DFT results

Formula, Symmetry, System, Method, Remark, Average volume per atom [Å3/atom], measured
CdHg2Zn3S6, "Pmm2, No. 25", -, r2SCAN meta-GGA, -, 22, -
MoCoNi2Al2, "I4/mmm, No. 139", -, r2SCAN meta-GGA, doubtful, 12, -
LaMo2Si2N, I4/mmm, -, SevenNet-l3i5 (machine-learned potential), -, 17, -
LaZrZn6, P-6m2, -, r2SCAN+D3(BJ)-ATM, -, 18, -
ordered Mg0.25Hg0.25Zn0.5S, "I-42m, No. 121", -, PET-OMat-S+D3(BJ) (machine-learned potential), -, 22, -
V3Mo3Ge2Si, P-62m, -, HSE12s, -, 14, -
CuGa3As2Te2, P-4m2, -, DFT-LDA, -, 24, -
NbF4, "I4/mmm, No. 139", +2% uniaxial strain along [100], rVV10, -, 14, -
SiGe, P63mc, +0.5% biaxial strain in the (10-10) plane, GFN1-xTB (tight binding), -, 23, -
Sr2GeO4, P21/m, at 6 GPa, vdW-DF3-opt1, -, 14, -
TaNi2Cu, "P4/mmm, No. 123", -, OFR2, -, 12, -
ordered Mg0.5Cd0.5Te, "R3m, No. 160", -, r2SCAN meta-GGA, -, 34, -
MoSi2-type AlAu2, "I4/mmm, No. 139", -, r2SCAN meta-GGA, -, 16, -
ordered Ga0.5Al0.5P0.25Sb0.25As0.5, "Fmm2, No. 42", -, PET-OMat-S (machine-learned potential), -, 24, -
CaF2, Pnma, -, PET-MAD-S 1.6 (machine-learned potential), -, 12, CaF2 (Fm-3m): volume 13.59 Å³/atom (diffraction)
MnRh2Al3, P4/mmm, -, rMS-RPBEl, -, 13, -
ordered Sn0.2Ge0.1Si0.7, "R3m, No. 160", -, DFT (PBEsol), -, 23, -
AlSb, F-43m, -2.4% biaxial strain in the (001) plane, DFT (PBEsol), -, 29, unstrained AlSb (F-43m): volume 28.86 Å³/atom (diffraction)
Y2ZrN3, "P-3m1, No. 164", -, DFT-LDA, -, 13, -
PdSe2Br6, "P-1, No. 2", at 3 GPa, HSE06+D3, doubtful: it relaxed to a cell whose proportions differ from the given one's by over 8%, 27, -
ordered InP0.4As0.4Sb0.2, "R3m, No. 160", -, HSE06 hybrid DFT, -, 29, -
L21 VNi2Al, -, -, LAK, -, 12, -
LaScC, "Pmmn, No. 59", -, DFT (PBEsol), -, 22, -
AlGaTe3, "Cc, No. 9", -, r2SCAN meta-GGA, -, 33, -
SiCl2, "Pnma, No. 62", -, PET-MAD-S 1.6+D3(BJ) (machine-learned potential), -, 27, "SiCl2 (C2/c): volume 30.35 Å³/atom (293 K, diffraction)"
rhombohedral KNbO3, -, +4.5% uniaxial strain along [11-20], DFT (PBEsol), -, 13, unstrained KNbO3 (P4mm): volume 12.98 Å³/atom (diffraction)
SrLiO2, "P4/mmm, No. 123", -, r2SCAN-L, -, 13, -
ordered Zr0.5Ti0.5TaSi, "Cm, No. 8", -, r2SCAN meta-GGA, -, 17, -
ordered Ga0.5Al0.5Se, "P-6m2, No. 187", -, PET-OMAD-S+D3(BJ) (machine-learned potential), -, 23, -
GaAl2P3, "I-4m2, No. 119", -, mBEEF, -, 20, -
HfCo2B2, "I4/mmm, No. 139", -, HSE06 hybrid DFT, -, 10, -
TiPdAu, "I4mm, No. 107", -1% biaxial strain in the (110) plane, r2SCAN meta-GGA, -, 16, -